First-principles data

- LaPdGeN (space group P4/nmm): vdW-DF3-opt2 mean atomic volume 17.4 A^3/atom
- Mn₃CoIn₄ (space group P4/mmm, No. 123): DFT-PBEsol mean atomic volume 16.0 A^3/atom
- MgNi₅ (space group Cmmm, No. 65): rVV10 mean atomic volume 11.8 A^3/atom
- Pt2CuAl (space group P2/m): DFT-PBEsol mean atomic volume 13.9 A^3/atom
- Ti₅Te₄ (space group I4/m, No. 87), (100)-plane biaxial strain: -0.8%: DFT-PBEsol mean atomic volume 20.5 A^3/atom [measured: unstrained Ti5Te4 (I4/m): volume = 21.65 Å³/atom (diffraction)]
- ErTiSi (space group P4/nmm, No. 129), (110)-plane biaxial strain: +2.4%: DFT-PBEsol mean atomic volume 20.6 A^3/atom
- Sr₂AgO₂Br (space group R3̄m, No. 166): DFT-PBEsol mean atomic volume 22.7 A^3/atom
- Pb2HgSnTeSe3 (space group Pm), at 3 GPa: PET-MAD-S 1.6 (machine-learned potential) mean atomic volume 27.3 A^3/atom
- face-centered cubic Ti: MACE-MPA-0 (machine-learned potential) mean atomic volume 17.4 A^3/atom [measured: Ti (P63/mmc): volume = 17.66 Å³/atom (diffraction)]
- Ti₂CN (space group C2/m, No. 12), +3% uniaxial strain parallel to [100]: DFT-r2SCAN mean atomic volume 10.0 A^3/atom
- Ba₄ZnO₅ (space group I4, No. 79): MACE-MPA-0 (machine-learned potential) mean atomic volume 20.0 A^3/atom
- Cu₂SiSeS₂ (space group Cc, No. 9): DFT-r2SCAN mean atomic volume 18.4 A^3/atom
- LaAlWO₆ (space group P312, No. 149): DFT-PBEsol mean atomic volume 12.7 A^3/atom
- VSnTaS₆ (space group Cm, No. 8): r2SCAN+D3(BJ) mean atomic volume 20.6 A^3/atom
- Co₂PtNi (space group P4/mmm, No. 123): DFT-PBEsol mean atomic volume 11.7 A^3/atom
- PbGeSi (space group P3̄m1, No. 164): DFT-PBEsol mean atomic volume 25.9 A^3/atom
- rocksalt NaF, (001)-plane biaxial strain: -0.8%: SevenNet-l3i5 (machine-learned potential) mean atomic volume 12.8 A^3/atom [measured: unstrained NaF (Fm-3m): volume = 12.49 Å³/atom (341 K, diffraction)]
- UPd2Ga3 (space group P6/mmm): PET-OMat-S (machine-learned potential) (remark: not the ground state) mean atomic volume 17.8 A^3/atom
- ordered Sr₀.₂₅Ca₀.₇₅Po (space group Pm3̄m, No. 221): DFT-r2SCAN mean atomic volume 36.4 A^3/atom
- Na₂Hg₂CaBi₂ (space group R3̄m, No. 166), (0001)-plane biaxial strain: -1%: MACE-MPA-0 (machine-learned potential) mean atomic volume 31.4 A^3/atom
- Mg₂Au₂Ga (space group Immm, No. 71), (010)-plane biaxial strain: +2%: DFT-PBEsol mean atomic volume 19.0 A^3/atom
- Ag₈Cu (space group P3̄m1, No. 164): GFN1-xTB (tight binding) mean atomic volume 18.4 A^3/atom
- ordered Mg₀.₂Hg₀.₈S₀.₈Se₀.₂ (space group Imm2, No. 44): DFT-PBEsol mean atomic volume 25.5 A^3/atom
- Sr₂MoCdO₆ (space group Fm3̄m, No. 225): SevenNet-l3i5 (machine-learned potential) mean atomic volume 14.5 A^3/atom